* PdNiSn$_2$ (P-3m1): r2SCAN elastic stiffness constant C$_{13}$ 93.03 GPa, elastic stiffness constant C$_{33}$ 190.3 GPa, elastic stiffness constant C$_{44}$ 73.36 GPa, isotropically averaged Drude plasma energy 6.952 eV, unscreened plasma energy in the basal plane 7.808 eV, bare c-axis plasma frequency ω$_p$,c 4.802 eV
* ullmannite (nickel antimony sulfide): LDA atomic volume 16.3 Å³ per atom [observed: volume = 17.41 Å³/atom (diffraction)]
* B2 MgAu, -2.4% axial strain in the [001] direction: r2SCAN atomic volume 17.5 Å³ per atom [observed: unstrained MgAu (Pm-3m): volume = 17.31 Å³/atom (diffraction)]
* B3 zinc oxide, +1% axial strain in the [001] direction: GW (G0W0@PBE) calculated VBM–CBM gap 1.80 eV [observed: unstrained ZnO (zinc blende, F-43m): band gap = 3.27 eV]
* boron nitride (BN) (Fmm2), biaxially strained by -1.5% in the (010) plane: GFN1-xTB (tight binding) atomic volume 9.0 Å³ per atom [observed: unstrained BN (F-43m): volume = 5.91 Å³/atom (diffraction)]
* 1T-palladium ditelluride: PBEsol basal-plane ρλ 12.01 10⁻¹⁶ Ω m², c-axis resistivity–mean free path product 13.57 10⁻¹⁶ Ω m²
* rock-salt strontium sulfide, +1% strain along the [001] axis, no transverse cell relaxation: LAK calculated minimum direct energy gap 3.615 eV [observed: unstrained SrS (NaCl structure, Fm-3m): smallest direct gap = 4.83 eV (2 K, at X)]
* Li$_2$AuSn (F-43m), at 16 GPa: PBEsol (remark: without LO-TO splitting) maximum zone-center phonon frequency (no LO-TO splitting) 428 cm-1
* zinc selenide (ZnSe): HSE06@PBE calculated minimum direct energy gap 2.392 eV [observed: band gap = 2.69 eV (bulk, UV-Vis absorption)]
* zinc-blende aluminum phosphide (F-43m): WC CBM effective mass 0.32 mₑ
* ordered Sn$_{0.25}$Si$_{0.75}$ (P-4m2): revPBE (remark: doubtful: it includes the strain energy of another functional's geometry) ΔE$_{mix}$ vs. Fd-3m Sn and Fd-3m Si 123.1 meV atom⁻¹
* c-boron arsenide, biaxially strained by +1% in the (001) plane: LDA (VWN) hole conductivity effective mass (directional harmonic mean) 0.226 mₑ